Calculated properties

In experiments on GaP (F-43m), the volume is 20.24 Å³/atom (diffraction). Calculations on wurtzite GaP (P6_3mc) with PET-MAD-S 1.6 (machine-learned potential) yield a V/N of 20 Å³/atom.